When orthorhombic RbKBr2F2 (Cmcm) (biaxially strained by +3% in the (100) plane) is calculated with PET-MAD-S 1.6+D3(BJ) (machine-learned potential), the strain energy is 7.961 meV atom⁻¹ and the average in-plane stress (σ_xx + σ_yy)/2 (tensile > 0) is 1.566 GPa.

We ran DFT (r2SCAN) on RbHgScF6 (P312) and found that its lowest zone-center optical phonon frequency (negative if imaginary) is 41.10 cm-1, its average high-frequency dielectric constant is 2.141, its isotropically averaged refractive index n(λ → ∞) is 1.463 and its extraordinary minus ordinary refractive index is -0.104.

We ran DFT (r2SCAN) on monoclinic Mg2TiGeO6 (C2/m) (remark: without LO-TO splitting) and found that its highest Γ-point phonon frequency is 730 cm-1.

When trigonal In5AlAs2Sb4 (P3m1) (+2% (0001) biaxial strain, out-of-plane dimension fixed) is calculated with r2SCAN+SOC, the strain energy is 8.744 meV atom⁻¹ and the average in-plane stress (σ_xx + σ_yy)/2 (tensile > 0) is 2.100 GPa.

We ran DFT (LDA) on LiYS2 (R3m) and found that its hole effective mass (harmonic mean over directions) is 0.603 m0.

When trigonal Ta3TiC2Sn2 (P3m1) is calculated with DFT-PBEsol, the formation energy is -0.55 eV/atom.

When trigonal ZrTi3Sb2P2 (P3m1) is calculated with DFT-PBEsol, the bulk modulus B_0 is 125 GPa.

When rhombohedral In2Al5P3As4 (R3m) (-3% axial strain in the [0001] direction) is calculated with DFT-PBEsol, the static ε_r is 11.9.

We ran GAM on monoclinic potassium hexabromohafnate (C2/m) and found that its formation energy is -1.56 eV/atom.

We ran r2SCAN0+SOC on bridgmanite (magnesium metasilicate) (Pnma) and found that its atomic volume is 8.0 Å3/atom. As measured, it has a volume of 8.13 Å³/atom (diffraction).

We ran HSE06+D3(BJ) on monoclinic Sn3S4Se2 (C2/m) (-4.5% axial strain in the [010] direction) (remark: without LO-TO splitting) and found that its highest Γ-point phonon frequency is 352 cm-1.

We ran N12 on B3PAsSb (P3m1) and found that its hole effective mass (harmonic mean over directions) is 0.267 m0, its arithmetic mean of the Voigt and Reuss shear moduli is 119.2 GPa, its Young's modulus E in the Hill approximation is 275.3 GPa, its elastic stiffness coefficient c11 is 298.0 GPa and its elastic stiffness coefficient c12 is 52.19 GPa.

We ran DFT (r2SCAN) on cubic CoZnSb (F-43m) and found that its intrinsic resistivity at 300 K is 13.3 μΩ-cm.

We ran r2SCAN+rVV10 on MgSi2O5 (Cmcm) and found that its atomic volume is 9.4 Å3/atom.

When B3As2Sb (Imm2) (+3% uniaxial strain along [010], other dimensions held) is calculated with hybrid DFT (HSE06), the calculated band gap is 1.29 eV.

We ran MGGAC on LiLaNCl (R3m) (remark: doubtful) and found that its hole effective mass (harmonic mean over directions) is 1.350 m0.

When trigonal Ag2Zn3 (P-3m1) is calculated with PET-MAD-S 1.6 (machine-learned potential) (remark: without LO-TO splitting), the highest Γ-point phonon frequency is 199 cm-1.

When tetragonal AgZn2InO4 (I-42m) (-1% axial strain in the [110] direction) is calculated with DFT (r2SCAN), the strain energy is 0.323 meV atom⁻¹ and the tension-positive uniaxial stress is -0.752 GPa.

When orthorhombic gallium monochloride (Cmcm) (+1.6% [001] uniaxial strain, lateral dimensions fixed) is calculated with r2SCAN+D3(BJ) (remark: doubtful: it relaxed to a cell whose proportions differ from the given one's by over 8%), the lowest zone-center optical phonon frequency (negative if imaginary) is 62.51 cm-1.

When CdI2-type hafnium disulfide (-4.5% [11-20] uniaxial strain, lateral dimensions fixed) is calculated with rev-vdW-DF2, the strain energy is 22.57 meV atom⁻¹ and the tension-positive uniaxial stress is -7.478 GPa.

We ran MACE-MPA-0+D3(BJ) (machine-learned potential) on tetragonal Cu2YGaSe4 (I-42m) and found that its formation energy is -0.71 eV/atom.

When Ta2V3 (Fmmm) is calculated with DFT (r2SCAN), the atomic volume is 15.3 Å3/atom.

When CdHg2In3Sb3Se3 (Cm) is calculated with DFT (LDA), the calculated band gap is 0.00 eV.

When rhombohedral Zr3S2Se4 (R3) (at p = 1.5 GPa) is calculated with DFT (LDA), the atomic volume is 22.1 Å3/atom.